Simulation summary

crystal & space group & system & lab value & theory & remark & net spin moment [μ_B/atom] \\
\hline
Ir8Mn & No. 139 & - & - & HSE06 & - & 0.07 \\
V2NbSe4Te2 & P-6m2 & - & - & mBEEF & - & 0.33 \\
Co3W & No. 223 & antiferromagnetic order between adjacent (111) planes & - & v2-sregTM & - & 0.03 \\
NiCu2O2 & No. 15 & +−+− spin arrangement & - & r2SCANh & - & 0.00 \\
In5IrFe4 & No. 123 & - & - & r2SCAN & - & 0.93 \\
Pu & I4/mmm & - & - & PBEsol & - & 0.00 \\
WMnB & No. 127 & - & - & PBEsol+SOC & doubtful & 0.30 \\
Al4CoCdO8 & No. 216 & lattice fixed to that of CoCuAl4O8 & - & HSE06 & - & 0.21 \\
Ru2Al2Co & R3m & on the lattice of Ru2Rh2Co & - & r2SCAN & - & 0.33 \\
TaTiHf2O8 & No. 12 & - & - & r2SCAN & - & 0.08 \\
MnO & No. 166 & - & - & LDA+U & - & 0.00 \\
AuFe4Ta & No. 216 & - & - & HSE06 & - & 1.67 \\
Ni3Pt4Pd & No. 139 & (110) biaxial strain, ε = +1.5% & - & r2SCAN & - & 0.59 \\
ThCr2Si2-type Co2NpSi2 & - & - & - & optB86b-vdW+SOC & not the ground state & 0.65 \\
Co2AlTi & No. 123 & - & Co2AlTi (Fm-3m): net moment = 0.185 μB/atom & LDA & - & 0.11 \\
rock-salt CoO & Fm-3m & +1.6% biaxial strain in the (110) plane, other dimensions held & - & LDA & not the ground state & 1.28 \\
Sn3CoNi3 & No. 8 & - & - & LDA & - & 0.16 \\
ZnCu2CrN & No. 123 & (001) biaxial strain, ε = -4.5% & - & HSE06 & - & 0.63 \\
Fe5Si & P-3m1 & -0.5% biaxial strain in the (0001) plane & - & v2-sregTM & - & 1.60 \\
RuPbO3 & No. 62 & external pressure of 4 GPa & - & PBEsol & doubtful: the cell's symmetry or starting geometry may have kept it from a lower structure & 0.15 \\
Ni3Co3Fe & No. 176 & (0001) biaxial strain, ε = -2.4% & - & r2SCAN & - & 1.42 \\
GdCsO2 & No. 194 & - & - & PBEsol & - & 1.75 \\
MnRb2Cl4 & No. 139 & - & - & TASK & - & 0.71 \\
W2VS4Se2 & P3m1 & spins ferromagnetic & - & r2SCAN+D3(BJ) & - & 0.11 \\
CoNi3 & No. 194 & (0001) biaxial strain, ε = -1.2% & unstrained CoNi3 (Fm-3m): saturation moment per atom = 0.9 μB (extrapolated to 0 K and infinite field, magnetic induction) & HISS & doubtful: the run may have ended in a false, metastable or unconverged electronic or spin state & 1.06 \\
fcc Co & - & uniaxial [001] strain of -1% & unstrained Co (fcc, Fm-3m): saturation moment per atom = 1.7 μB (bulk phase value) & HISS & - & 1.77 \\
Nb2FeS6 & No. 8 & Cm chemical order, 56% hetero-pairs & - & r2SCAN+rVV10 & - & 0.06 \\
Mn3WTe8 & No. 166 & - & - & optB88-vdW & - & 0.79 \\
bixbyite Mn2O3 & No. 206 & - & - & r2SCAN & - & 1.60 \\
MnPb4Se2Te3 & No. 107 & +2.4% biaxial strain in (001), no Poisson relaxation & - & HSE06 & not the ground state & 0.50 \\
CuNi & No. 156 & external pressure of 4 GPa & - & WC & - & 0.20 \\
NiPdFe & No. 107 & - & - & AM05 & - & 1.26 \\